Ba3Fe2WO9 in #164; r2SCAN+U shifted to the HSE06 gap; onset of direct absorption at 1 per μm: 3.83 eV; calculated onset above band gap: 0.13 eV; onset of direct absorption at 10 per μm: 3.99 eV; direct absorption at 589 nm: 0.00 per μm; efficiency of an ideal solar cell 0.5 μm thick by direct absorption: 0.2 %
CeAgGe in P63mc; DFT-r2SCAN; volume: 23.1 Å³ per atom [experimental value: volume = 22.98 Å³/atom (diffraction)]
Sc2Pd9Te in #123; DFT-r2SCAN; mean Bader charge (Sc): 1.67 e; mean Bader charge (Pd): -0.41 e; mean Bader charge (Te): 0.32 e
Ag2F5 in #2; DFT-r2SCAN; electron mass (at 14° from [111]): 0.90 m_e; electron mass (at 11° from [11−1]): 2.8 m_e; electron mass (at 20° from [1−10]): 11 m_e